BCNa (P6$_3$/mmc, no. 194), (0001) in-plane biaxial strain of -3% | r2SCAN (remark: doubtful) | static dielectric constant ε$_0$: 10.2
HgMgSe$_2$ (P3m1, no. 156) | r²SCAN+rVV10 (remark: doubtful: it includes the strain energy of another functional's geometry) | ΔE$_f$: -0.82 eV/atom
MoRh$_2$ (Cmcm, no. 63), keeping the MoPd$_2$ lattice | r2SCAN | mean nearest-neighbor separation: 2.727 Å | ⟨d$_{NN}$⟩ (Rh site, 12-fold coordination): 2.754 Å
Mo$_3$Nb (Fm$\bar{3}$m, no. 225) | r²SCAN+SOC | volume per atom: 16.1 A^3/atom
Hf$_3$ScZr$_2$ (P$\bar{6}$2m, no. 189) | MACE-MPA-0 (machine-learned potential) | C44: 49.99 GPa | ν$_H$: 0.281 | aggregate compressional wave velocity V$_P$: 4.247 km s⁻¹ | shear sound speed (polycrystalline): 2.345 km s⁻¹ | θ$_D$ from the mean sound velocity: 274.6 K
AlAsBSb (Pmm2, no. 25) | BEEF-vdW | volume per atom: 21.4 A^3/atom
AuK$_2$LiS$_2$ (C2/m, no. 12) | PBEsol | reciprocal of the direction-averaged inverse hole effective mass: 1.389 m₀ | Hill shear modulus: 7.96 GPa | Hill-averaged Young's modulus: 20.58 GPa | ν$_H$: 0.293 | aggregate compressional wave velocity V$_P$: 2.836 km s⁻¹
STe$_5$Zr$_3$ (P3m1, no. 156) | LDA | volume per atom: 26.3 A^3/atom
zircon-type LuO$_4$P (I4$_1$/amd, no. 141), +1.5% uniaxial deformation along [001] | r²SCAN+D4 | volume per atom: 11.4 A^3/atom [measured: unstrained LuO4P (I41/amd): volume 11.44 Å³/atom (298 K, diffraction)]
As$_5$In$_6$Sb (Pmm2, no. 25) | PET-OMat-S+D3(BJ) (machine-learned potential) | B$_0$: 51 GPa
CuInSiS4 (I-4), on the lattice of CuInSiSe4 | DD-RSH-CAM | calculated VBM–CBM gap: 2.75 eV
Bi$_2$GeSe$_6$Si (P31m, no. 157) | HSE06+D3(BJ) | volume per atom: 26.1 A^3/atom
α-cristobalite GeO$_2$ (P4$_1$2$_1$2, no. 92) | AM05 | volume per atom: 15.5 A^3/atom [measured: GeO2 (P42/mnm): volume 9.20 Å³/atom (diffraction)]
AgFPbSe (P4/nmm, no. 129), (001) in-plane biaxial strain of -1% | r2SCAN | static dielectric constant ε$_0$: 84.7
CaI$_6$RbSb (P312, no. 149), (0001) in-plane biaxial strain of +0.75% | PET-OMAD-S (machine-learned potential) | lowest q = 0 optical phonon frequency ν$_{opt}$ (minus sign if imaginary): 15.16 cm^-1
MgNi$_2$Sb (Fm$\bar{3}$m, no. 225) | PBEsol | ΔE$_f$: -0.25 eV/atom